formula	space group	system	functional	result	measured
zincblende ZnS	F-43m, #216	-	PET-OMAD-S (machine-learned potential)	mean atomic volume 19.2 Å³/atom	volume = 19.78 Å³/atom (diffraction)
Cu1 In1	P6_3/mmc, #194	+1.5% uniaxial strain along [1-100]	r²SCAN	cell length a 4.211 angstrom; density ρ 7.953 g/cm3; mean distance to the closest neighbouring atom 2.584 angstrom; largest Cu–ligand distance in the first coordination shell 2.711 angstrom; average Poisson strain -0.672 %	-